Relaxed structures from a DFT study of Ir on Si's site in Si3N4 (P31c)

They can include metastable forms and reference structures, such as a clean host or a free molecule. Learned potentials proposed many of the starting structures, and made any amorphous part.

A periodic cell (IrN48Si35, charge -3, net moment 2 μB), relaxed in HSE06 with forces of up to 0.15 eV/Å left:
84
Lattice="3.8763 -6.7139 5.6197 -7.7525 0 5.6197 -3.8763 -6.7139 -5.6197" pbc="T T T"
N -3.727 -6.798 -4.056
Si -5.461 -6.992 -3.97
N -2.652 -8.86 -2.6
N -2.641 -4.547 -2.62
N -6.432 -6.84 -2.497
N -1.714 -11.202 -1.321
N -5.006 -9.314 -1.277
N -8.822 -6.466 -1.283
N -1.05 -6.351 -1.29
N -5.659 -4.346 -1.266
N -1.162 -2.605 -1.277
Si -3.538 -8.349 -1.19
N -3.919 -6.636 -1.242
Si -5.552 -6.082 -1.201
Si -2.591 -5.532 -1.19
Si -6.141 -9.585 -0.005
Si -7.953 -7.274 -0.018
Si -0.281 -7.274 -0.003
Si -5.266 -3.254 -0.018
Si -2.305 -2.8 0.037
N -2.632 -8.561 0.167
N -6.328 -6.708 0.221
N -2.683 -4.517 0.209
Ir -1.338 -10.188 0.557
N -5.566 -9.006 1.543
N -8.719 -7.068 1.534
N -1.049 -6.945 1.543
N -5.048 -4.05 1.528
N -1.677 -2.212 1.538
Si 0.333 -11.779 1.595
Si -10.244 -7.907 1.623
Si -2.572 -7.793 1.636
Si -5.502 -7.26 1.639
Si -3.565 -4.957 1.638
N -3.898 -6.639 1.68
N -1.386 -11.782 1.85
N -3.931 -11.209 2.541
N -7.756 -4.464 2.498
N -0.006 -4.441 2.479
Si -2.318 -10.548 2.692
Si -4.121 -12.904 2.832
Si -5.232 -10.14 2.832
Si -7.982 -6.155 2.81
Si -0.225 -6.121 2.8
Si -6.19 -3.81 2.799
Si -9.107 -3.414 2.8
Si -1.336 -3.363 2.778
Si 1.584 -3.832 2.866
N -6.521 -11.303 3.036
N -2.736 -8.817 3.022
N -6.336 -6.665 3.026
N 1.382 -6.741 2.997
N -2.627 -4.543 3.025
N -6.565 -2.128 3.012
N -5.057 -9.3 4.347
N -1.042 -6.38 4.336
N -5.547 -4.388 4.316
Si -3.589 -8.394 4.442
Si 2.224 -6.147 4.407
Si -2.565 -5.556 4.438
Si -6.443 -12.303 4.459
N -3.886 -6.679 4.469
Si -5.521 -6.121 4.454
Si -7.437 -1.695 4.457
N -7.712 -8.895 5.306
N -0.035 -8.943 5.301
N -3.843 -2.244 5.298
Si -6.213 -9.604 5.629
Si -0.238 -7.26 5.607
Si -5.188 -3.286 5.604
N -2.652 -8.792 5.833
N 1.406 -6.807 5.766
N -6.361 -6.677 5.834
N -2.668 -4.556 5.84
N -6.459 -2.146 5.796
N -6.364 -11.326 5.853
N -5.525 -9.009 7.136
N -1.055 -7.004 7.14
N -5.036 -4.079 7.145
Si -5.536 -7.279 7.231
Si -2.585 -7.814 7.253
N -3.898 -6.69 7.261
Si -3.573 -4.992 7.272
N -3.88 -6.721 10.056

A periodic cell (IrN48Si35, charge +2, net moment 1 μB), relaxed in DD-RSH-CAM with forces of up to 0.48 eV/Å left:
84
Lattice="3.8763 -6.7139 5.6197 -7.7525 0 5.6197 -3.8763 -6.7139 -5.6197" pbc="T T T"
N -3.868 -6.745 -3.975
N -2.664 -8.88 -2.624
N -6.318 -6.671 -2.593
N -2.572 -4.623 -2.602
N -1.715 -11.225 -1.41
N -5.019 -9.359 -1.283
N -1.017 -6.399 -1.275
N -1.148 -2.625 -1.266
Si -3.581 -8.427 -1.25
N -3.856 -6.728 -1.172
N -8.789 -6.366 -1.247
Si -5.501 -6.145 -1.153
Si -2.547 -5.59 -1.157
N -5.57 -4.41 -1.229
Ir -1.06 -10.144 0.006
Si -6.175 -9.601 0
Si -7.972 -7.26 0.01
Si -0.187 -7.118 0.026
Si -5.207 -3.272 0.028
Si -2.302 -2.891 0.006
N -2.568 -8.859 0.178
N -6.32 -6.758 0.217
N -2.678 -4.579 0.211
N -5.527 -9.035 1.523
N -8.789 -6.997 1.533
N -1.031 -7.023 1.525
N -5.022 -4.104 1.54
N -1.688 -2.323 1.538
Si -10.293 -7.855 1.621
Si -5.498 -7.302 1.64
N -3.864 -6.728 1.634
Si -3.558 -5.017 1.642
Si -1.637 -0.598 1.643
Si 0.342 -11.794 1.715
N -1.146 -10.861 1.701
Si -2.548 -7.823 1.682
N -3.883 -11.196 2.52
N -7.731 -4.482 2.509
N -0.029 -4.504 2.461
Si 1.526 -3.854 2.727
Si -4.097 -12.879 2.825
Si -5.227 -10.164 2.798
Si -7.956 -6.16 2.805
Si -0.229 -6.176 2.828
Si -6.161 -3.827 2.806
Si -1.362 -3.464 2.796
Si -9.057 -3.441 2.834
Si -2.36 -10.55 2.912
N -6.517 -11.306 3.011
N -2.668 -8.86 3.025
N -6.318 -6.699 3.026
N 1.4 -6.746 3.004
N -2.622 -4.624 3.023
N -6.549 -2.149 3.015
N -4.987 -9.361 4.34
N -5.541 -4.397 4.326
Si -6.472 -12.321 4.401
N -1.024 -6.417 4.351
Si 2.251 -6.245 4.409
Si -5.48 -6.119 4.433
Si -3.533 -8.401 4.462
N -3.864 -6.717 4.452
Si -2.55 -5.591 4.455
Si -7.415 -1.733 4.45
N 0.008 -8.955 5.33
N -7.614 -8.809 5.314
N -3.862 -2.226 5.323
Si -6.07 -9.568 5.627
Si -0.22 -7.274 5.633
Si -5.199 -3.277 5.598
N -6.819 -11.196 5.759
N -2.602 -8.813 5.835
N 1.437 -6.758 5.826
N -6.292 -6.697 5.842
N -2.675 -4.569 5.827
N -6.474 -2.12 5.824
N -5.043 -4.108 7.121
N -5.519 -9.041 7.155
N -1.016 -7.018 7.168
Si -3.569 -5.012 7.241
Si -2.544 -7.836 7.267
Si -5.481 -7.292 7.255
N -3.862 -6.715 7.268
N -3.866 -6.752 10.067

A periodic cell (IrN48Si35, charge +1), relaxed in DD-RSH-CAM with forces of up to 0.42 eV/Å left:
84
Lattice="3.8763 -6.7139 5.6197 -7.7525 0 5.6197 -3.8763 -6.7139 -5.6197" pbc="T T T"
N -3.873 -6.742 -3.98
N -2.673 -8.878 -2.62
N -6.325 -6.673 -2.595
N -2.576 -4.621 -2.599
N -1.72 -11.232 -1.426
N -5.022 -9.346 -1.279
N -1.013 -6.379 -1.28
N -1.153 -2.627 -1.268
Si -3.533 -8.444 -1.174
N -3.863 -6.728 -1.179
N -8.793 -6.369 -1.248
Si -5.496 -6.149 -1.159
Si -2.556 -5.599 -1.158
N -5.58 -4.409 -1.231
Ir -1.054 -10.166 -0.017
Si -6.173 -9.596 -0.004
Si -7.974 -7.262 0.009
Si -0.223 -7.138 0.03
Si -5.213 -3.273 0.025
Si -2.305 -2.893 0.009
N -2.565 -8.824 0.185
N -6.325 -6.756 0.215
N -2.682 -4.578 0.21
N -5.559 -9.031 1.534
N -8.79 -6.998 1.533
N -1.033 -7.014 1.541
N -5.023 -4.102 1.54
N -1.69 -2.323 1.538
Si -10.301 -7.856 1.632
Si -2.552 -7.861 1.615
Si -5.497 -7.298 1.639
N -3.867 -6.731 1.634
Si -3.557 -5.028 1.642
Si -1.637 -0.597 1.646
Si 0.334 -11.788 1.713
N -1.14 -10.848 1.708
N -3.885 -11.193 2.52
N -7.734 -4.476 2.498
N -0.034 -4.501 2.464
Si 1.518 -3.843 2.728
Si -4.099 -12.874 2.826
Si -5.229 -10.158 2.797
Si -7.96 -6.155 2.806
Si -0.239 -6.174 2.826
Si -6.164 -3.827 2.804
Si -9.064 -3.442 2.828
Si -1.357 -3.449 2.812
Si -2.358 -10.53 2.903
N -6.515 -11.309 3.014
N -2.666 -8.845 3.027
N -6.322 -6.689 3.024
N 1.392 -6.749 3.006
N -2.623 -4.616 3.023
N -6.552 -2.147 3.016
N -4.989 -9.354 4.339
N -5.55 -4.395 4.329
Si -6.473 -12.317 4.412
N -1.027 -6.41 4.357
Si 2.245 -6.237 4.407
Si -5.491 -6.122 4.439
Si -3.531 -8.395 4.453
N -3.871 -6.71 4.456
Si -2.556 -5.587 4.452
Si -7.422 -1.728 4.451
N 0.005 -8.953 5.33
N -7.622 -8.817 5.314
N -3.867 -2.227 5.316
Si -6.079 -9.57 5.623
Si -0.224 -7.271 5.634
Si -5.204 -3.273 5.601
N -6.79 -11.207 5.769
N -2.605 -8.81 5.837
N 1.433 -6.759 5.827
N -6.311 -6.704 5.84
N -2.682 -4.565 5.826
N -6.479 -2.115 5.824
N -5.047 -4.105 7.12
N -5.526 -9.038 7.154
N -1.022 -7.014 7.169
Si -3.572 -5.007 7.243
Si -2.553 -7.831 7.265
Si -5.494 -7.288 7.251
N -3.872 -6.71 7.269
N -3.87 -6.749 10.066

A periodic cell (IrN48Si35, net moment 1 μB), relaxed in DD-RSH-CAM with forces of up to 0.24 eV/Å left:
84
Lattice="3.8763 -6.7139 5.6197 -7.7525 0 5.6197 -3.8763 -6.7139 -5.6197" pbc="T T T"
N -3.863 -6.76 -3.982
N -2.674 -8.89 -2.616
N -6.343 -6.71 -2.577
N -2.592 -4.614 -2.618
N -1.799 -11.281 -1.375
N -5.016 -9.347 -1.276
N -1.01 -6.34 -1.278
N -1.154 -2.634 -1.272
Si -3.524 -8.433 -1.171
N -3.871 -6.717 -1.191
N -8.804 -6.378 -1.242
Si -5.504 -6.15 -1.16
Si -2.564 -5.585 -1.172
N -5.601 -4.415 -1.229
Ir -1.01 -10.09 -0.047
Si -6.167 -9.596 -0.003
Si -7.976 -7.265 0.014
Si -0.198 -7.104 0.025
Si -5.222 -3.284 0.018
Si -2.306 -2.89 0.011
N -2.55 -8.767 0.168
N -6.326 -6.758 0.222
N -2.689 -4.575 0.208
N -5.559 -9.032 1.538
N -8.783 -7.01 1.542
N -1.026 -6.993 1.537
N -5.024 -4.101 1.542
N -1.687 -2.333 1.542
Si -10.299 -7.869 1.638
Si -2.537 -7.854 1.602
Si -5.493 -7.298 1.646
N -3.866 -6.726 1.64
Si -3.556 -5.026 1.643
Si 0.289 -11.785 1.695
N -1.216 -10.996 1.681
Si -1.633 -0.601 1.656
N -3.897 -11.207 2.526
N -7.735 -4.47 2.49
N -0.025 -4.506 2.461
Si -4.105 -12.884 2.834
Si -5.224 -10.164 2.803
Si -0.228 -6.178 2.829
Si -7.959 -6.149 2.809
Si 1.535 -3.865 2.777
Si -6.166 -3.824 2.805
Si -1.342 -3.457 2.814
Si -9.077 -3.44 2.812
Si -2.343 -10.562 2.863
N -6.516 -11.309 3.018
N -2.653 -8.861 3.006
N 1.385 -6.786 3.016
N -6.315 -6.678 3.03
N -2.62 -4.615 3.025
N -6.556 -2.145 3.015
N -4.971 -9.358 4.334
N -5.54 -4.385 4.326
Si -6.485 -12.308 4.426
Si -3.517 -8.406 4.433
N -1.024 -6.415 4.362
Si 2.218 -6.238 4.425
Si -5.481 -6.111 4.447
N -3.862 -6.716 4.452
Si -2.549 -5.59 4.453
Si -7.428 -1.723 4.451
N -0.003 -8.966 5.329
N -7.558 -8.721 5.251
N -3.864 -2.229 5.322
Si -6.091 -9.544 5.606
Si -0.227 -7.285 5.64
Si -5.203 -3.274 5.612
N -6.773 -11.19 5.768
N -2.604 -8.81 5.831
N 1.427 -6.804 5.839
N -2.682 -4.566 5.828
N -6.477 -2.117 5.82
N -6.294 -6.624 5.87
N -5.514 -9.026 7.14
N -5.04 -4.096 7.136
N -1.028 -7.023 7.172
Si -2.559 -7.833 7.262
Si -5.495 -7.279 7.255
N -3.868 -6.706 7.272
Si -3.572 -5.004 7.251
N -3.882 -6.747 10.071

A periodic cell (IrN48Si35, charge -1), relaxed in DD-RSH-CAM with forces of up to 0.18 eV/Å left:
84
Lattice="3.8763 -6.7139 5.6197 -7.7525 0 5.6197 -3.8763 -6.7139 -5.6197" pbc="T T T"
N -3.865 -6.76 -3.981
N -2.696 -8.884 -2.616
N -6.378 -6.738 -2.553
N -2.626 -4.587 -2.627
N -1.887 -11.287 -1.315
N -5.026 -9.335 -1.267
N -1.025 -6.295 -1.276
N -1.17 -2.625 -1.271
Si -3.525 -8.416 -1.164
N -3.892 -6.697 -1.195
N -8.829 -6.377 -1.232
Si -5.527 -6.143 -1.159
Si -2.588 -5.559 -1.18
N -5.634 -4.412 -1.224
Ir -0.956 -10.024 -0.054
Si -6.177 -9.585 0.003
Si -7.99 -7.256 0.022
Si -0.201 -7.076 0.021
Si -5.245 -3.285 0.016
Si -2.321 -2.87 0.018
N -2.537 -8.716 0.152
N -6.34 -6.75 0.232
N -2.708 -4.558 0.21
N -5.573 -9.023 1.547
N -1.034 -6.96 1.538
N -5.04 -4.092 1.548
Si -10.312 -7.865 1.646
Si -2.531 -7.846 1.59
N -8.791 -7.008 1.552
N -3.874 -6.715 1.648
Si -3.566 -5.017 1.647
N -1.698 -2.322 1.551
Si 0.234 -11.765 1.683
N -1.312 -11.141 1.662
Si -5.501 -7.286 1.654
Si -1.643 -0.578 1.668
N -3.926 -11.209 2.539
N -7.752 -4.454 2.487
N -0.031 -4.493 2.465
Si -4.126 -12.883 2.844
Si -2.349 -10.584 2.83
Si -5.238 -10.159 2.813
Si -0.233 -6.162 2.834
Si -7.973 -6.133 2.814
Si 1.534 -3.865 2.831
Si -6.183 -3.811 2.81
Si -9.103 -3.424 2.804
Si -1.344 -3.445 2.82
N -6.532 -11.302 3.024
N -2.652 -8.866 2.991
N 1.369 -6.791 3.027
N -6.323 -6.652 3.034
N -2.63 -4.602 3.03
N -6.574 -2.132 3.018
N -4.969 -9.352 4.333
N -5.548 -4.367 4.33
Si -6.509 -12.289 4.441
Si -3.519 -8.406 4.418
N -1.038 -6.409 4.368
Si 2.18 -6.214 4.446
N -3.87 -6.71 4.453
Si -5.489 -6.095 4.458
Si -2.56 -5.582 4.456
Si -7.448 -1.704 4.454
N -7.518 -8.634 5.173
N -0.027 -8.967 5.331
N -3.877 -2.221 5.33
Si -6.118 -9.509 5.596
Si -0.246 -7.287 5.645
Si -5.218 -3.264 5.627
N -6.765 -11.166 5.773
N -2.618 -8.801 5.829
N 1.408 -6.839 5.844
N -2.698 -4.557 5.832
N -6.489 -2.105 5.818
N -6.299 -6.559 5.894
N -5.519 -9.004 7.133
N -1.048 -7.02 7.177
N -5.051 -4.075 7.156
Si -2.58 -7.824 7.261
Si -5.513 -7.259 7.262
N -3.881 -6.692 7.275
Si -3.589 -4.99 7.26
N -3.907 -6.729 10.078

A periodic cell (IrN48Si35, charge -2, net moment 1 μB), relaxed in DD-RSH-CAM with forces of up to 0.18 eV/Å left:
84
Lattice="3.8763 -6.7139 5.6197 -7.7525 0 5.6197 -3.8763 -6.7139 -5.6197" pbc="T T T"
N -3.83 -6.766 -3.989
N -2.678 -8.883 -2.621
N -2.621 -4.576 -2.614
N -6.388 -6.769 -2.529
N -1.699 -11.261 -1.432
N -5.006 -9.334 -1.272
N -1.017 -6.288 -1.281
N -1.159 -2.626 -1.281
Si -3.493 -8.429 -1.155
N -3.874 -6.699 -1.188
N -8.829 -6.375 -1.226
Si -5.514 -6.147 -1.155
Si -2.571 -5.555 -1.175
N -5.65 -4.414 -1.172
Si -6.155 -9.583 -0.001
Si -7.975 -7.257 0.015
Si -0.186 -7.174 -0.041
Si -5.233 -3.276 0.033
Si -2.305 -2.857 0.018
Ir -0.935 -10.052 0.177
N -2.567 -8.759 0.195
N -6.322 -6.759 0.236
N -2.695 -4.547 0.214
N -5.565 -9.022 1.55
N -8.768 -7.016 1.548
N -1.005 -6.984 1.508
N -1.682 -2.29 1.541
Si -10.293 -7.87 1.642
Si -2.508 -7.863 1.599
Si -3.548 -5.013 1.649
N -5.02 -4.082 1.559
Si 0.238 -11.765 1.703
Si -5.479 -7.284 1.655
N -3.85 -6.713 1.659
Si -1.627 -0.513 1.658
N -1.359 -11.328 1.791
N -7.75 -4.45 2.477
N -0.005 -4.484 2.464
N -3.926 -11.206 2.566
Si -5.234 -10.151 2.829
Si -0.21 -6.165 2.8
Si -7.964 -6.134 2.813
Si 1.584 -3.859 2.808
Si -6.18 -3.816 2.803
Si -9.108 -3.419 2.785
Si -1.318 -3.426 2.804
Si -4.123 -12.882 2.856
Si -2.349 -10.593 2.875
N -6.521 -11.303 3.022
N -2.631 -8.866 3.016
N 1.377 -6.806 3.016
N -6.301 -6.621 3.014
N -2.605 -4.592 3.025
N -6.563 -2.133 3.013
N -4.958 -9.352 4.347
N -1.023 -6.405 4.345
N -5.538 -4.369 4.317
Si -6.519 -12.28 4.449
Si -3.517 -8.409 4.43
Si 2.211 -6.173 4.409
Si -2.54 -5.575 4.45
N -3.852 -6.704 4.451
Si -5.477 -6.099 4.451
Si -7.438 -1.706 4.451
N -7.527 -8.659 4.943
N -0.015 -8.957 5.337
N -3.854 -2.219 5.309
Si -6.19 -9.488 5.561
Si -0.226 -7.27 5.631
Si -5.198 -3.259 5.598
N -6.75 -11.179 5.801
N -2.607 -8.792 5.841
N 1.421 -6.803 5.816
N -2.674 -4.556 5.832
N -6.468 -2.108 5.809
N -6.295 -6.594 5.864
N -5.543 -9.005 7.113
N -5.032 -4.068 7.109
Si -5.516 -7.269 7.245
N -1.036 -7.009 7.169
Si -2.569 -7.813 7.264
N -3.88 -6.691 7.269
Si -3.581 -4.986 7.26
N -3.894 -6.743 10.071

A periodic cell (IrN48Si35, charge -3), relaxed in DD-RSH-CAM with forces of up to 0.27 eV/Å left:
84
Lattice="3.8763 -6.7139 5.6197 -7.7525 0 5.6197 -3.8763 -6.7139 -5.6197" pbc="T T T"
Si -5.464 -6.991 -3.994
N -3.726 -6.835 -4.023
N -2.641 -8.884 -2.602
N -2.626 -4.578 -2.614
N -6.418 -6.795 -2.519
N -1.594 -11.244 -1.447
N -4.998 -9.318 -1.276
N -8.812 -6.416 -1.267
N -1.044 -6.357 -1.283
N -5.595 -4.335 -1.281
N -1.161 -2.616 -1.275
Si -3.526 -8.366 -1.195
N -3.905 -6.651 -1.229
Si -5.534 -6.077 -1.208
Si -2.582 -5.544 -1.172
Si -6.14 -9.58 -0.004
Si -7.949 -7.259 -0.019
Si -0.305 -7.27 0.024
Si -5.259 -3.244 -0.013
Si -2.308 -2.8 0.04
N -2.624 -8.566 0.178
N -6.32 -6.705 0.208
N -2.691 -4.514 0.209
Ir -1.434 -10.174 0.554
N -5.567 -9 1.544
N -8.721 -7.062 1.534
N -5.051 -4.058 1.523
N -1.678 -2.218 1.539
Si 0.354 -11.849 1.638
Si -10.232 -7.929 1.628
Si -5.495 -7.254 1.633
N -1.069 -6.926 1.556
Si -3.564 -4.967 1.637
Si -2.56 -7.815 1.665
N -3.892 -6.646 1.676
N -1.365 -11.771 1.752
N -7.761 -4.468 2.503
N -0.001 -4.449 2.491
N -3.881 -11.162 2.565
Si -2.239 -10.466 2.706
Si -4.11 -12.852 2.837
Si -5.213 -10.129 2.84
Si -7.981 -6.156 2.816
Si -0.229 -6.126 2.809
Si 1.606 -3.856 2.829
Si -6.194 -3.814 2.789
Si -9.109 -3.422 2.805
Si -1.33 -3.372 2.779
N -6.489 -11.315 3.016
N 1.364 -6.776 2.985
N -6.335 -6.656 3.015
N -2.623 -4.55 3.02
N -6.567 -2.135 3.007
N -2.789 -8.782 3.071
N -1.045 -6.377 4.345
N -5.556 -4.384 4.306
N -5.108 -9.293 4.374
Si 2.239 -6.162 4.364
Si -2.569 -5.555 4.439
Si -6.468 -12.298 4.452
Si -3.63 -8.38 4.479
N -3.903 -6.664 4.488
Si -5.533 -6.115 4.452
Si -7.433 -1.71 4.455
N -0.034 -8.933 5.328
N -3.836 -2.227 5.292
N -7.802 -8.91 5.399
Si -6.273 -9.595 5.648
Si -0.233 -7.25 5.614
Si -5.175 -3.277 5.58
N 1.416 -6.814 5.736
N -2.654 -8.787 5.843
N -6.368 -6.719 5.815
N -2.673 -4.548 5.832
N -6.445 -2.142 5.789
N -6.497 -11.309 5.854
N -5.541 -9.026 7.14
N -5.029 -4.079 7.099
Si -5.543 -7.294 7.227
N -1.049 -6.981 7.151
Si -2.577 -7.805 7.261
N -3.904 -6.693 7.264
Si -3.573 -4.991 7.266
N -3.871 -6.746 10.055

A periodic cell (IrN48Si35, charge -4, net moment 1 μB), relaxed in DD-RSH-CAM with forces of up to 0.25 eV/Å left:
84
Lattice="3.8763 -6.7139 5.6197 -7.7525 0 5.6197 -3.8763 -6.7139 -5.6197" pbc="T T T"
N -3.724 -6.782 -4.076
Si -5.461 -6.954 -3.97
N -2.671 -8.867 -2.62
N -2.633 -4.567 -2.621
N -6.443 -6.856 -2.482
N -1.631 -11.229 -1.435
N -5.008 -9.324 -1.278
N -8.822 -6.461 -1.275
N -1.049 -6.372 -1.282
N -1.161 -2.612 -1.272
Si -3.534 -8.366 -1.187
N -3.916 -6.649 -1.243
Si -5.543 -6.077 -1.211
Si -2.59 -5.546 -1.194
N -5.631 -4.337 -1.239
Si -6.139 -9.583 0
Si -7.946 -7.267 -0.016
Si -0.279 -7.305 0.014
Si -5.262 -3.242 0
Si -2.305 -2.802 0.044
N -2.661 -8.598 0.179
N -6.319 -6.712 0.218
N -2.694 -4.519 0.202
Ir -1.409 -10.255 0.652
N -5.571 -9.005 1.55
N -8.712 -7.07 1.537
N -1.062 -6.947 1.543
N -5.045 -4.051 1.538
N -1.675 -2.22 1.539
Si 0.287 -11.736 1.589
Si -10.253 -7.891 1.617
Si -2.56 -7.839 1.645
Si -5.492 -7.258 1.64
Si -3.562 -4.973 1.634
N -3.89 -6.648 1.678
N -1.421 -11.84 1.908
N -7.758 -4.468 2.518
N -0.007 -4.453 2.482
N -3.905 -11.186 2.595
Si -2.266 -10.497 2.724
Si -4.112 -12.879 2.849
Si -7.984 -6.159 2.82
Si -0.229 -6.135 2.797
Si -6.194 -3.81 2.799
Si 1.591 -3.841 2.834
Si -9.115 -3.423 2.804
Si -1.332 -3.37 2.776
Si -5.215 -10.133 2.851
N -6.497 -11.312 3.022
N 1.365 -6.776 2.989
N -6.331 -6.651 3.022
N -2.622 -4.554 3.018
N -6.569 -2.13 3.008
N -2.789 -8.786 3.065
N -1.042 -6.378 4.341
N -5.553 -4.378 4.314
N -5.081 -9.286 4.367
Si 2.233 -6.144 4.373
Si -2.565 -5.555 4.438
Si -6.449 -12.298 4.461
Si -3.619 -8.377 4.47
N -3.897 -6.66 4.488
Si -5.528 -6.111 4.459
Si -7.437 -1.696 4.455
N -0.033 -8.933 5.334
N -3.836 -2.236 5.301
N -7.726 -8.914 5.361
Si -6.241 -9.61 5.643
Si -0.228 -7.247 5.615
Si -5.181 -3.27 5.59
N 1.416 -6.804 5.746
N -6.372 -11.327 5.848
N -2.649 -8.777 5.845
N -6.36 -6.681 5.832
N -2.672 -4.551 5.835
N -6.447 -2.133 5.787
N -5.516 -9.019 7.141
N -1.05 -6.984 7.148
N -5.031 -4.071 7.109
Si -5.541 -7.291 7.229
Si -2.58 -7.8 7.261
N -3.902 -6.687 7.264
Si -3.575 -4.986 7.273
N -3.875 -6.731 10.042

A periodic cell (IrN48Si35, charge -5), relaxed in DD-RSH-CAM with forces of up to 0.48 eV/Å left:
84
Lattice="3.8763 -6.7139 5.6197 -7.7525 0 5.6197 -3.8763 -6.7139 -5.6197" pbc="T T T"
N -3.935 -6.658 -3.991
N -2.944 -8.756 -2.702
N -6.426 -6.658 -2.583
N -2.59 -4.646 -2.584
N -1.18 -2.701 -1.253
N -5.125 -9.323 -1.249
Si -3.625 -8.406 -1.151
N -3.947 -6.676 -1.165
N -8.829 -6.424 -1.223
N -1.052 -6.401 -1.241
Si -5.58 -6.119 -1.187
Si -2.598 -5.6 -1.157
N -5.611 -4.383 -1.207
Ir -1.531 -10.48 -0.701
Si -6.238 -9.64 0.046
Si -8.019 -7.256 0.008
Si -0.222 -7.325 0.015
Si -5.261 -3.271 0.033
Si -2.343 -2.871 0.024
N -2.72 -8.776 0.186
N -6.36 -6.744 0.237
N -2.716 -4.571 0.234
N -1.038 -7.008 1.547
Si 0.303 -11.672 1.616
N -5.601 -9.036 1.57
Si -2.556 -7.876 1.585
Si -10.407 -7.788 1.586
N -8.815 -7.043 1.563
N -5.053 -4.092 1.561
N -1.761 -2.299 1.562
N -1.04 -10.744 1.661
Si -5.523 -7.298 1.652
N -3.898 -6.715 1.672
Si -3.581 -5.027 1.666
Si -1.701 -0.525 1.66
N -3.707 -11.122 2.476
N -7.76 -4.498 2.519
N -0.085 -4.455 2.491
Si -4.309 -12.717 2.819
N -5.971 -11.65 2.813
Si -2.171 -10.491 2.804
Si -5.079 -10.175 2.79
Si -8.021 -6.18 2.841
Si -0.235 -6.136 2.834
Si -6.203 -3.838 2.827
Si -9.117 -3.463 2.809
Si -1.397 -3.42 2.839
Si 1.473 -3.711 2.881
N -2.649 -8.809 3.041
N -6.348 -6.67 3.037
N -6.591 -2.169 3.019
N 1.396 -6.665 3.05
N -2.672 -4.604 3.056
N -8.025 -11.454 3.714
N -4.999 -9.362 4.34
N -5.582 -4.398 4.348
Si -6.605 -12.257 4.415
Si -3.564 -8.414 4.446
N -1.065 -6.391 4.37
N -3.902 -6.716 4.478
Si -5.529 -6.135 4.489
Si 2.3 -5.986 4.469
Si -2.603 -5.563 4.527
Si -7.471 -1.761 4.477
N -7.66 -8.884 5.229
N -0.044 -8.965 5.316
N -3.906 -2.23 5.363
Si -6.221 -9.608 5.622
Si -0.23 -7.263 5.634
Si -5.235 -3.287 5.658
N 1.402 -6.827 5.814
N -6.51 -2.139 5.828
N -6.414 -11.304 5.891
N -2.651 -8.814 5.854
N -6.34 -6.682 5.88
N -2.803 -4.564 5.886
N -1.045 -7.059 7.149
N -5.559 -9.02 7.175
N -5.152 -4.051 7.16
Si -2.598 -7.81 7.278
Si -5.53 -7.275 7.303
N -3.908 -6.706 7.323
Si -3.712 -4.951 7.635
N -3.902 -6.868 10.211

A periodic cell (IrN48Si35, charge +3), relaxed in DD-RSH-CAM with forces of up to 0.39 eV/Å left:
84
Lattice="3.8763 -6.7139 5.6197 -7.7525 0 5.6197 -3.8763 -6.7139 -5.6197" pbc="T T T"
N -3.891 -6.741 -3.943
N -2.693 -8.877 -2.616
N -6.338 -6.663 -2.587
N -2.591 -4.619 -2.59
N -1.733 -11.211 -1.416
N -5.044 -9.352 -1.276
N -1.025 -6.383 -1.28
N -1.17 -2.622 -1.263
Si -3.571 -8.468 -1.192
N -3.869 -6.737 -1.15
N -8.811 -6.364 -1.244
N -5.585 -4.407 -1.233
Si -5.531 -6.136 -1.146
Si -2.547 -5.584 -1.15
Ir -1.091 -10.143 -0.011
Si -6.2 -9.597 0
Si -7.997 -7.263 0.007
Si -0.221 -7.122 0.024
Si -5.222 -3.268 0.025
Si -2.322 -2.886 0.008
N -2.569 -8.842 0.184
N -6.34 -6.762 0.22
N -2.7 -4.576 0.214
N -5.569 -9.036 1.531
N -8.805 -6.994 1.534
N -1.045 -7.009 1.53
N -5.044 -4.1 1.539
N -1.705 -2.324 1.542
Si -10.302 -7.854 1.634
Si -2.548 -7.848 1.639
Si -5.533 -7.315 1.646
N -3.885 -6.732 1.628
Si -3.579 -5.001 1.645
Si 0.328 -11.779 1.722
N -1.163 -10.857 1.695
Si -1.666 -0.603 1.657
N -3.906 -11.196 2.518
N -7.751 -4.474 2.501
N -0.044 -4.503 2.477
Si 1.509 -3.839 2.71
Si -4.122 -12.876 2.829
Si -5.25 -10.164 2.797
Si -0.249 -6.178 2.831
Si -7.975 -6.148 2.8
Si -6.184 -3.823 2.805
Si -1.379 -3.451 2.811
Si -9.075 -3.436 2.833
Si -2.384 -10.546 2.907
N -6.536 -11.309 3.019
N -2.686 -8.853 3.019
N -6.337 -6.689 3.027
N 1.385 -6.739 3.01
N -2.637 -4.622 3.022
N -6.572 -2.143 3.019
N -5.009 -9.36 4.339
N -5.565 -4.391 4.329
Si -6.481 -12.307 4.418
N -3.883 -6.713 4.438
N -1.041 -6.417 4.354
Si 2.218 -6.239 4.421
Si -5.514 -6.107 4.437
Si -3.552 -8.414 4.457
Si -2.554 -5.582 4.454
Si -7.44 -1.736 4.454
N -0.008 -8.95 5.328
N -7.638 -8.819 5.316
N -3.884 -2.223 5.314
Si -6.088 -9.573 5.63
Si -0.244 -7.274 5.637
Si -5.217 -3.269 5.597
N -6.827 -11.198 5.775
N -2.619 -8.809 5.833
N 1.415 -6.753 5.837
N -6.316 -6.703 5.842
N -2.7 -4.568 5.825
N -6.496 -2.11 5.831
N -5.058 -4.103 7.12
N -5.547 -9.038 7.159
N -1.037 -7.015 7.17
Si -3.584 -5 7.244
Si -2.556 -7.837 7.268
Si -5.511 -7.299 7.257
N -3.886 -6.713 7.263
N -3.89 -6.741 10.084
